DFT results

DFT-r2SCAN gives NbTa2CN2 (space group Pm, #6) a theoretical density of 11.73 g/cm³, an average nearest-neighbour interatomic distance of 2.089 Å, a length of lattice vector a of 5.202 Å, a lattice constant b of 2.927 Å, a cell length c of 5.279 Å and an angle between the a and c axes of the conventional cell of 119.4 deg. MACE-MPA-0 (machine-learned potential) predicts that MgGeNAs (space group P3m1, #156) (with the lattice vectors of MgGeNSb) has a lowest zone-center optical phonon frequency (negative if imaginary) of 135.4 cm^-1. DFT-r2SCAN predicts that wolframite-type scandium orthotantalate (uniaxially strained by -1.5% along [001]) has a computed Eg (direct) of 4.672 eV. MACE-MPA-0 (machine-learned potential) predicts that FeSc2CaO6 (space group R-3, #148) has a lowest zone-center optical phonon frequency (negative if imaginary) of 136.3 cm^-1. PBE+D3(BJ) gives orthorhombic silicon(IV) sulfide (+2.4% biaxial strain parallel to (001)) an atomic volume of 25.0 Å³/atom. As measured, unstrained SiS2 (Ibam) has a volume of 24.65 Å³/atom (diffraction). DFT-PBEsol predicts that WVSi2 (space group Pmmm, #47) has an atomic volume of 13.5 Å³/atom. DFT-PBEsol gives Ga3In2P2As3 (space group Cm, #8) (+0.5% biaxial strain parallel to (010)) an atomic volume of 23.8 Å³/atom. DFT-PBE predicts that TaW3Ge2Si6 (space group C2/m, #12) has a D(E) averaged from about 0.4 eV below to about 0.4 eV above EF of 0.234 states/eV per atom.